Computed values

PBEsol run on full-Heusler TiFe₂Si finished: volume = 11.2 Å3/atom
PBEsol run on PtNi₇Ge₄ (P3̄m1) finished: formation energy = -0.34 eV/atom
EAM (force field) run on TiAg6Al5 (Cmmm), +1% biaxial strain in the (001) plane finished: volume = 17.0 Å3/atom
rVV10 run on C18H12Br4 (P-1), -1.2% biaxial strain in the (001) plane finished: calculated Eg = 1.21 eV
r2SCAN run on FeAgO₄ (I4̄), +1.6% biaxial strain parallel to (100), zero out-of-plane strain finished: N(E) within ~0.2 eV of EF = 0.367 states/eV per atom, spin polarization ratio near the Fermi energy = 65.06 %, largest local magnetic moment (spin contribution) = 1.101 Bohr magnetons
PBEsol run on InAl₆P₇ (R3m), ε_[112̄0] = +1%, uniaxial finished: volume = 21.2 Å3/atom
PBEsol run on PbWO₄ (I4₁/amd) finished: volume = 17.2 Å3/atom [experimental value: PbWO4 (I41/a): volume 14.81 Å³/atom (290 K, diffraction)]
r2SCAN-L run on CoSnAl2 (Cmcm), on the lattice of CoGaAl2 finished: N(E) within ~0.2 eV of EF = 0.405 states/eV per atom
r2SCAN run on RuMo₃ (P2₁/m), P = 3 GPa finished: N(E) within ~0.2 eV of EF = 0.851 states/eV per atom
HSE06 run on Ca₃Al₃Sn₂VO₁₄ (P321) finished: volume = 12.4 Å3/atom
r2SCAN run on PuIn2 (P6/mmm) (remark: not the ground state; doubtful: it relaxed to a cell whose proportions differ from the given one's by over 8%) finished: calculated Eg = 0.00 eV
LDA run on K₂CaH₄ (I4/mmm) (remark: doubtful) finished: mh* (harmonic average over directions) = 2.142 mₑ